Calculated properties

C2 In1 S1 Sc4 (P-6m2, hexagonal)
functional: PET-MAD-S 1.6 (machine-learned potential)
polycrystalline shear modulus in the Voigt-Reuss-Hill approximation: 66.60 GPa
Hill-averaged Young's modulus: 159.1 GPa
single-crystal elastic constant C11: 186.5 GPa
single-crystal elastic constant C12: 42.87 GPa
single-crystal elastic constant C13: 33.76 GPa
single-crystal elastic constant C33: 188.2 GPa

Hf1 Mo1 S3 Te1 (P3m1, trigonal), +0.8% (0001) biaxial strain
functional: rVV10
lowest ω_opt(Γ) (< 0 if imaginary): 22.17 cm⁻¹

Ru-Ga-Al compound RuGa2Al6 (P-62m, hexagonal)
functional: r2SCAN
near-Fermi-level density of states (DOS, window half-width ≈ 0.2 eV): 0.248 states/eV per atom

K2CdSnS4 (potassium cadmium tin sulfide) (I-42m, tetragonal), under 4.5 GPa
functional: PBEsol
V/N: 22 A^3/atom

Mg2NiAg (P4/mmm)
functional: r2SCAN
room-temperature resistivity: 5 micro-ohm cm

LaNbO4 (I41/amd)
functional: PBEsol
V/N: 16 A^3/atom
observed: LaNbO4 (C2/c): volume 13.85 Å³/atom (diffraction)

CaO2 (calcium oxide) (C2/c, monoclinic)
functional: PBEsol
ΔH_f: -2.1 eV atom⁻¹
observed: CaO2 (CaC2 type, I4/mmm): formation enthalpy -157.5 kcal/mol, or -2.277 eV/atom (298 K)

Hg3 Mg1 Se1 Te3 (R3m, rhombohedral)
functional: optB88-vdW
remark: doubtful: it includes the strain energy of another functional's geometry
ΔH_f: -0.3 eV atom⁻¹

Hf-Zr-Zn-Al compound HfZr2Zn3Al6 (C2/m, monoclinic)
functional: HSE03+SOC
near-Fermi-level density of states (DOS, window half-width ≈ 0.4 eV): 0.235 states/eV per atom
alloy formation enthalpy from the P4/mmm parent compounds HfZnAl2 and ZrZnAl2: 0.105 meV/atom

chalcopyrite-type LiPN2
functional: PBEsol
V/N: 9 A^3/atom
observed: volume 9.31 Å³/atom (diffraction)

BaCuSn3 (I4mm)
functional: r2SCAN
near-Fermi-level density of states (DOS, window half-width ≈ 0.2 eV): 0.242 states/eV per atom
orientationally averaged unscreened plasma frequency: 4.672 eV
in-plane Drude plasma frequency: 5.521 eV
c-axis unscreened plasma energy: 2.127 eV
directionally averaged resistivity–mean free path product: 23.23 10⁻¹⁶ Ω m²
ρλ figure of merit for basal-plane transport: 17.12 10⁻¹⁶ Ω m²

Hf3TaN4 (hafnium tantalum nitride) (P4/mmm, tetragonal)
functional: mBEEF
near-Fermi-level density of states (DOS, window half-width ≈ 0.2 eV): 0.281 states/eV per atom

Bi3 In4 Sb1 (P-43m, cubic)
functional: r2SCAN
ρ: 6.650 g/cm³
average nearest-neighbor distance ⟨d_NN⟩: 2.884 Å
length of lattice vector a: 6.707 Å
mean Sb-site bond distance (CN = 4): 2.864 Å

Pt3 S1 Se3 Te2 (P3m1, trigonal)
functional: HSE12s+SOC
calculated band gap E_g: 0.0 eV

BeZnSi2Sb3P (P1)
functional: PET-OMat-S (machine-learned potential)
shear sound speed (polycrystalline): 2.902 km s⁻¹
Debye temperature from elastic constants: 331.5 K

MgCd2STe2 (P3m1)
functional: PBEsol
ΔH_f: -0.6 eV atom⁻¹

Y-Al compound YAl2 (P6/mmm, hexagonal)
functional: r2SCAN
V/N: 21 A^3/atom

MgCd5Te6 (magnesium cadmium telluride) (C222, orthorhombic)
functional: HSE06
V/N: 35 A^3/atom

Br1 S3 Sb2 Sc1 Se1 (Cm, monoclinic)
functional: PBEsol
speed of sound (longitudinal, polycrystalline): 3.482 km s⁻¹
shear sound speed (polycrystalline): 2.055 km s⁻¹
Debye temperature from elastic constants: 236.3 K

Y-Zr compound YZr3 (P4/mmm, tetragonal)
functional: vdW-DF-cx
calculated band gap E_g: 0.0 eV

Ga4 S1 Se1 Te4 (P1, triclinic)
functional: PBEsol
V/N: 29 A^3/atom

Zr-Li-Pd-Ag compound Zr8LiPdAg2 (I4/mmm, tetragonal)
functional: HSE12
near-Fermi-level density of states (DOS, window half-width ≈ 0.4 eV): 0.417 states/eV per atom

D022 VAl3
functional: PET-OMat-S (machine-learned potential)
V/N: 15 A^3/atom

Li-Rh-In compound LiRhIn2 (Fm-3m, cubic)
functional: GAM
V/N: 18 A^3/atom

Rh-Pd-Zn compound RhPdZn2 (P4/mmm, tetragonal)
functional: MS-B86bl
V/N: 14 A^3/atom

Rb2Li2SSe (P4mm)
functional: HSE06
V/N: 25 A^3/atom

Y2ZnNi3 (R-3m)
functional: rVV10
ΔH_f: -0.4 eV atom⁻¹

SrRh2Sn2 (I4/mmm)
functional: PBEsol
lowest ω_opt(Γ) (< 0 if imaginary): 89.29 cm⁻¹
ab-plane electron-phonon resistivity at 300 K: 25.77 micro-ohm cm
phonon-limited electrical resistivity ρ_c at 300 K: 12.57 micro-ohm cm
electron-phonon coupling constant λ: 0.239
electron mean free path (EMFP) at 300 K: 11.81 nm

As1 Hg2 I2 (P-1, triclinic)
functional: PET-OMat-S+D3(BJ) (machine-learned potential)
lowest ω_opt(Γ) (< 0 if imaginary): 25.62 cm⁻¹

Bi1 O1 S2 Sb1 (P4/nmm, tetragonal), +1.5% (001) biaxial strain
functional: rVV10
calculated band gap E_g: 0.4 eV

Cd3Hg2Zn3S8 (P3m1), -3% biaxial strain in the (0001) plane, other dimensions held
functional: PBEsol
remark: without LO-TO splitting
highest-frequency Γ mode without LO–TO splitting: 361 cm⁻¹

Mg3ZnO4 (magnesium zinc oxide) (P3m1, trigonal), (0001) in-plane biaxial strain of +1.5%, no out-of-plane cell relaxation
functional: LAK
calculated band gap E_g: 2.8 eV